Computed values

orthorhombic WTiO4 (space group Cmmm, No. 65) was studied in PBEsol, where its lattice constant a equals 6.630 Å, its lattice constant b equals 6.857 Å, its lattice constant c equals 2.839 Å, its density equals 7.610 g/cm³, its mean distance to the nearest neighbour equals 1.970 Å and its shortest distance from W to its first shell of neighbours equals 1.953 Å.
monoclinic TaNbW2 (space group C2/m, No. 12) (C2/m ordering, 67% unlike pairs) was studied in SCAN, where its density of states within about 0.4 eV of the Fermi level equals 0.633 states/eV per atom.
NaGe2N3 (space group Cmc21) (-1.5% uniaxial strain along [010]) was studied in MACE-MPA-0 (machine-learned potential), where its energy relative to the unstrained cell equals 1.550 meV/atom and its uniaxial stress, positive in tension equals -2.668 GPa.
Sr2TiSnO6 (space group I4/m) was studied in PBE+U, where its calculated band gap equals 2.78 eV.
trigonal Fe3MnPtNi (space group P3m1, No. 156) was studied in PBE, where its density of states within about 0.2 eV of the Fermi level equals 1.087 states/eV per atom, its spin polarisation near the Fermi level equals 8.70 % and its largest spin moment on one atom equals 2.426 μB.
orthorhombic TiSnS4 (space group Imma, No. 74) (strained +1.8% in shear between [010] and [001]) was studied in PBEsol, where its energy relative to the unstrained cell equals 0.708 meV/atom and its shear stress equals 0.596 GPa.
Within GFN1-xTB (tight binding), orthorhombic NbW3Se8 (space group Imm2, No. 44) (-4.5% [001] uniaxial strain, lateral dimensions fixed) is found to have a density of states within about 0.4 eV of the Fermi level of 0.325 states/eV per atom, an energy relative to the unstrained cell of 19.80 meV/atom and a uniaxial stress, positive in tension of -7.672 GPa.
Within PBE+D3(BJ), monoclinic MgSnO2 (space group P2_1/m, No. 11) is found to have a volume of 15.7 Å³ per atom.
TiNbN2 (space group P-6m2) was studied in PBEsol, where its density of states within about 0.2 eV of the Fermi level equals 0.455 states/eV per atom and its mean Fermi velocity equals 3.750 10⁵ m/s.
A sheet of InBr3 was studied in rSCAN, where its calculated band gap equals 3.52 eV.
Within PET-OMAD-S (machine-learned potential), orthorhombic PbZrS3 (space group Pnma, No. 62) is found to have a volume of 23.2 Å³ per atom. Experimentally, it has a volume of 23.63 Å³/atom (diffraction).
A sheet of MnFeCl4 was studied in PBEsol, where its work function equals 5.44 eV.
Within PBE, trigonal Mg4As2S (space group P3m1, No. 156) (P3m1 ordering, 25% unlike pairs) is found to have an energy of formation of -0.57 eV per atom.
melonite (NiTe2) was studied in LDA, where its density of states within about 0.2 eV of the Fermi level equals 0.520 states/eV per atom and its mean Fermi velocity equals 6.162 10⁵ m/s.
Within PBEsol, Ti2W2NiCu3 (space group I4mm) is found to have a density of states within about 0.2 eV of the Fermi level of 1.023 states/eV per atom.
orthorhombic K5RbS6 (space group Amm2, No. 38) (-3% isotropic strain within the (100) plane) was studied in r2SCAN+D4, where its energy relative to the unstrained cell equals 6.622 meV/atom and its mean in-plane stress, positive in tension equals -1.133 GPa.